DFT (PBE) run on Cu2In2Se3S (C2), -0.8% uniaxial strain along [010] finished: largest Cu–ligand distance in the first coordination shell = 2.459 Å
DFT (LDA) run on ZrPtSi (zirconium platinum silicide) (F-43m) finished: volume per atom = 18.2 Å³/atom [expt.: ZrPtSi (Pnma): volume = 16.17 Å³/atom (295 K, diffraction)]
DFT (PBEsol) run on GaAs (P63mc), on the lattice of InAs finished: average nearest-neighbour interatomic distance = 2.628 Å, Ga-site bond length averaged over the 4 nearest neighbours = 2.632 Å
DFT (LDA) run on ordered TaAs₀.₅P₀.₅ (Imm2) finished: DOS near EF (about ±0.2 eV) = 0.144 states/eV per atom
DFT (PBEsol) run on Ge₂Sb₂Te₅ (GST-225) (Cm), -3% biaxial strain in the (001) plane finished: cell parameter a = 12.95 Å, b = 5.830 Å, lattice parameter c = 9.274 Å, mass density = 6.637 g/cm3, average nearest-neighbour interatomic distance = 2.835 Å, distance from germanium to the closest atom in its first coordination shell = 2.742 Å [expt.: unstrained Ge2Sb2Te5 (trigonal, P-3m1): density = 6.35 g/cm³ (single crystal, X-ray density)]
DFT (LDA) run on Mn₃C (trimanganese carbide) (Pnma) (remark: doubtful) finished: DOS near EF (about ±0.4 eV) = 1.082 states/eV per atom
DFT (PBEsol) run on Co (Im-3m) (remark: doubtful) finished: magnetization M = 1.74 μB per atom [expt.: saturation moment per atom = 1.41 μB (bcc)]
PBE+D3(BJ) run on AgAu₂CuNa₁₂O₈ (Amm2) finished: calculated smallest direct gap = 1.448 eV
DFT (PBEsol) run on ordered Sn₀.₅Si₀.₅O₂ (P-3m1) finished: lowest zone-center optical phonon frequency (negative if imaginary) = -236.1 1/cm
DFT (PBE) run on ordered W₀.₁₂₅Mo₀.₈₇₅ (P2/m), +1.6% biaxial strain in the (100) plane finished: DOS near EF (about ±0.2 eV) = 0.641 states/eV per atom, E_strained − E_unstrained = 9.801 meV per atom, mean in-plane stress σ∥ (positive = tensile) = 6.490 GPa
HSE06@PBE run on ZrPtS4, sheet, +1% uniaxial strain in its plane, at right angles to a shortest lattice vector finished: conduction band minimum below the vacuum level = 4.91 eV
DFT (PBE) run on B2 MnZn (remark: not the ground state) finished: DOS near EF (about ±0.2 eV) = 0.546 states/eV per atom, average Fermi velocity = 2.915 10⁵ m/s, spin polarisation of the electronic states near the Fermi level = -7.64 %, elastic constant C11 = 95.57 GPa, elastic constant C12 = 106.7 GPa, elastic constant C44 = 106.6 GPa
HSEsol run on Y₂LuScO₆ (yttrium lutetium scandium oxide) (R3), R3 order with 54% unlike pairs finished: calculated bandgap energy = 6.09 eV
DFT (PBEsol) run on LiAgTa₂O₆ (lithium silver tantalum oxide) (R32), -1.5% biaxial strain in the (0001) plane finished: lattice strain Δd/d0 of the (0001) planes = 1.414 %
PET-OMAD-S (machine-learned potential) run on Hf2CuZnSi4 (P-4m2) finished: volume per atom = 15.1 Å³/atom
DFT (LDA) run on CdSnO2 (P4/nmm) finished: calculated smallest direct gap = 1.124 eV
r²SCAN+rVV10 run on Sr₂HfNbO₆ (strontium hafnium niobium oxide) (P4/mmm) finished: volume per atom = 13.6 Å³/atom
SevenNet-0 (machine-learned potential) run on Bi₄ClNO₄ (C2/m) finished: lowest zone-center optical phonon frequency (negative if imaginary) = -159.2 1/cm
PET-OMAD-S (machine-learned potential) run on C₂Co₆GeZn (P4/mmm), +1.6% biaxial strain in the (001) plane finished: volume per atom = 10.2 Å³/atom
PET-OMAD-S (machine-learned potential) run on AlGa₃P₃Sb (Pmm2) (remark: without LO-TO splitting) finished: highest Γ-point phonon frequency = 411 1/cm
HSE06@PBE run on Ag₂Ge₂O₃ (R-3m), at 4.5 GPa finished: calculated smallest direct gap = 2.343 eV
DFT (PBE) run on BaMgO₆ReSr (F-43m), +0.75% uniaxial strain along [001] finished: calculated bandgap energy = 0.00 eV
DFT (PBE) run on F₃O₄PSn₃ (R3) (remark: doubtful) finished: direction-averaged hole mass mh (harmonic mean) = 4.038 m_0
DFT (PBE) run on Sr₂CaHf₂O₇ (strontium calcium hafnium oxide) (I4mm), at 1.5 GPa finished: effective mass of electrons = 0.51 m_0
MACE-MPA-0 (machine-learned potential) run on CN₅Ti₆ (C2/m) finished: lowest zone-center optical phonon frequency (negative if imaginary) = 178.9 1/cm
rev-vdW-DF2 run on tolbachite (cupric chloride), +3% shear strain between [100] and [010] finished: magnetization M = 0.00 μB per atom
DFT (PBEsol) run on SrMg₂N₂ (strontium magnesium nitride) (P4mm), -1.5% uniaxial strain along [100], other dimensions held (remark: without LO-TO splitting) finished: highest Γ-point phonon frequency = 642 1/cm
DFT (PBE) run on Hf4CdAlC2 (P-6m2) finished: heat of formation = -0.66 eV atom⁻¹
GFN1-xTB (tight binding) run on ordered Ge₂.₅Si₀.₅C (R3m), +2% biaxial strain in the (0001) plane, other dimensions held finished: calculated bandgap energy = 0.00 eV
DFT (PBE) run on VCrMo2N4 (P-3m1), -3.6% biaxial strain in the (0001) plane (remark: doubtful) finished: volume per atom = 8.8 Å³/atom
HSE03 run on SrCaTi₂O₆ (strontium calcium titanium oxide) (Cmmm), +1% biaxial strain in the (001) plane finished: calculated bandgap energy = 3.09 eV
DFT (LDA) run on K₂AgBr₃ (potassium silver bromide) (P-3m1) finished: lowest zone-center optical phonon frequency (negative if imaginary) = 59.87 1/cm